Calculated properties

Pb2TeS [No. 123]; r²SCAN; compression modulus: 48 GPa
TiSiO4 [F-43m]; PW91 (remark: doubtful); orientationally averaged effective hole mass (harmonic average): 1.667 m_0
Cd2AsI [No. 166]; PET-MAD-S 1.6 (machine-learned potential) (remark: without LO-TO splitting); highest optical phonon frequency at Γ: 138 cm⁻¹
Sr2BiVO6 [No. 123]; MACE-MPA-0 (machine-learned potential) (remark: not the ground state); compression modulus: 123 GPa
Hf2Y [No. 166], keeping the Lu2Y lattice; GGA-PBEsol; average nearest-neighbour interatomic distance: 3.218 Å; average nearest-neighbor distance at the 12-coordinate Hf site: 3.397 Å
Ge2C [No. 156], under 2 GPa pressure; WC; electronic density of states near the Fermi level (within about 0.4 eV): 0.148 states/eV per atom
EuSrSeTe [No. 160], uniaxially strained by -4.5% along [0001]; GGA-PBE (remark: doubtful); electronic density of states near the Fermi level (within about 0.2 eV): 0.465 states/eV per atom; DOS spin polarization near EF: 84.78 %
SiGe [No. 156]; GGA-PBEsol; volume: 21.2 Å³/atom
Zn2STe [P3m1]; HSE; calculated direct band gap: 1.268 eV
cassiterite (SnO2), (001)-plane biaxial strain: +3%, cell clamped out of plane; MACE-MPA-0 (machine-learned potential) (remark: without LO-TO splitting); highest optical phonon frequency at Γ: 642 cm⁻¹; vs expt.: unstrained SnO2 (rutile, P42/mnm): highest zone-centre phonon 777 cm⁻¹ (single crystal, B2g mode)
M'-type YTaO4; PET-OMAD-S (machine-learned potential); volume: 12.1 Å³/atom; vs expt.: volume 12.25 Å³/atom (diffraction)
Cd5SSe4 [No. 160]; GGA-PBEsol (remark: without LO-TO splitting); highest optical phonon frequency at Γ: 274 cm⁻¹